First-principles data

According to WC, stishovite (silica) has a calculated largest eigenvalue gap in the neighborhood of the Fermi level of 5.486 eV and a calculated electronic gap between occupied and empty levels of 5.486 eV. Experimentally, it has an optical gap of 8.75 eV (single crystal, 290 K, optical absorption threshold).

At the PBE0@PBE level, the orthorhombic SrSnS$_{3}$(0 1 0) surface [Pnma, No. 62] (3.9 Å film) shows an electron affinity χ of 3.16 eV.

According to BLYP, the (001) surface of FeB-type TiSi [Pnma] (9.9 Å film) has a work function Φ of 3.44 eV.

At the DFT-PBE level, orthorhombic Mg$_{3}$AsP [Cmme, No. 67] shows an orientationally averaged effective hole mass (harmonic average) of 0.482 m_e.

According to GFN1-xTB (tight binding), bct carbon [I4/mmm, No. 139] has an orientationally averaged effective hole mass (harmonic average) of 0.633 m_e and a highest phonon frequency at q = 0 for the cell used in the calculation of 1353 cm⁻¹. In experiments on C (diamond, Fd-3m), the hole mass is 1.1 m_e (300 K).

At the DFT-PBE level, the trigonal GaAlNAs(11$\bar{2}$0) surface [P3m1, No. 156] (3.6 Å film) shows a surface energy of 0.07 J/m².

At the SevenNet-l3i5 (machine-learned potential) level, N substituting for O (site 1 of 9) in rhombohedral Ca3SiO5 [R3m] (1 in 15) shows a substitution energy E$_{sub}$ of 5.38 eV.

At the PET-OMat-S (machine-learned potential) level, the rhombohedral silver chromium diselenide(11$\bar{2}$0) surface [R3m, No. 160] (5.6 Å film) shows a surface energy of 0.43 J/m².

According to DFT-PBE, the (11-20) surface of MgCdZn2S4 [P3m1] (4.0 Å film) has an average nearest-neighbor distance of 2.310 angstrom, a film thickness measured between the outermost atomic centers of 2.511 angstrom and a minimum interatomic distance of 2.269 angstrom.

At the DFT-PBEsol level, a neutral Ga-on-Al antisite in GaAlP2 [R3m] (28-atom cell, from the pure elements) shows a ΔE$_{f}$ of 0.34 eV.

At the DFT-PBEsol level, the tetragonal Nb$_{2}$Cr$_{2}$CN(1 1 0) surface [P4mm, No. 99] (6.4 Å film) shows a surface energy of 2.20 J/m².

According to HSE06@PBE, hexagonal Ga$_{3}$NO$_{3}$ [P6$_{3}$/m, No. 176] has a calculated band-gap energy of 1.44 eV.

At the PBE+D3 level, an atomically thin sheet of monoclinic Cd$_{2}$SbPS$_{6}$ [Cm, No. 8] (2 layers) shows a cleavage energy E$_{cl}$ of 0.31 J/m².

At the DFT (LDA) level, the monoclinic ordered Ga$_{0.75}$Al$_{0.25}$N(0 1 0) surface [Cm, No. 8] (4.7 Å film) shows a VBM depth below vacuum of 5.77 eV.

At the DFT (r2SCAN) level, the hexagonal ScBC(11$\bar{2}$0) surface [P6$_{3}$/mmc, No. 194] (4.4 Å film) shows a DOS near E$_{F}$ (about ±0.2 eV) of 0.441 states/eV per atom.

According to HSE06@PBE, trirutile-type magnesium tantalate has a calculated smallest direct gap of 4.831 eV. Measurements on MgTa2O6 (P42/mnm) find an optical gap of 4.28 eV (at an unstated temperature, from the absorption edge in transmission, on a single crystal).